Computed values

compound & space group & system & functional & volume per atom [Å³ per atom] & lab value \\
\hline
LuTl$_{3}$ & Pm$\bar{3}$m & - & MACE-MPA-0 (machine-learned potential) & 26 & volume = 24.94 Å³/atom (diffraction) \\
Y$_{2}$ScAlN$_{4}$ & R$\bar{3}$m & +1% (10$\bar{1}$0) biaxial strain & LDA & 12 & - \\
WMo$_{2}$ & P$\bar{3}$m1 & uniaxially strained by +3% along [0001] & r2SCAN & 16 & - \\
TlSbO3 & R-3 & - & MACE-MPA-0 (machine-learned potential) & 15 & TlSbO3 (P6322): volume = 17.40 Å³/atom (diffraction) \\
CaMg$_{2}$PBi & P3m1 & +3.6% (11$\bar{2}$0) biaxial strain & LAK & 27 & - \\
Cd2SSe & Amm2 & - & rev-vdW-DF2 & 23 & - \\
Ti$_{3}$Fe$_{3}$Sn$_{2}$ & P$\bar{6}$m2 & - & MACE-MPA-0 (machine-learned potential) & 16 & - \\
SiO$_{2}$ & I$\bar{4}$ & -0.75% (110) biaxial strain & PBE & 16 & unstrained SiO2 (P3121): volume = 12.56 Å³/atom (diffraction) \\
ordered MgSe$_{0.5}$S$_{0.5}$ & P$\bar{4}$m2 & - & PET-MAD-S 1.6+D3(BJ) (machine-learned potential) & 24 & - \\
hexagonal BN & - & uniaxially strained by -0.8% along [1$\bar{1}$00] & rev-vdW-DF2 & 9 & unstrained BN (P63/mmc): volume = 9.04 Å³/atom (diffraction) \\
ZrSnSe$_{2}$Te$_{2}$ & P$\bar{6}$m2 & P = 3 GPa & PBE+D3(BJ) & 25 & - \\
W$_{3}$ReO$_{12}$ & Cm & P = 5 GPa & BLYP & 14 & - \\